Simulation summary

[LDA] LiAg (R-3m), 1 + 1 superlattice: DOS near E_F (about ±0.4 eV) = 0.324 states/eV per atom, isotropically averaged Drude plasma energy = 7.744 eV, intraband plasma energy for polarisation parallel to the basal plane = 8.278 eV, ω_p ∥ c = 6.547 eV, ρ_0λ averaged over transport directions = 8.848 10⁻¹⁶ Ω m², basal-plane resistivity scaling figure of merit (ρ_0λ) = 7.986 10⁻¹⁶ Ω m²
[r2SCAN] fcc Ni: DOS near E_F (about ±0.4 eV) = 1.329 states/eV per atom, spin polarization near the Fermi level = -78.65 %, largest local spin magnetic moment μ_spin = 0.789 Bohr magnetons [expt.: ordered moment 0.6 μB (for Ni, reduced to saturation at 0 K)]
[optB88-vdW] WN (P63/mmc): DOS near E_F (about ±0.4 eV) = 0.349 states/eV per atom
[r²SCAN+rVV10] ZrTiSiGe (Pm): DOS near E_F (about ±0.4 eV) = 0.351 states/eV per atom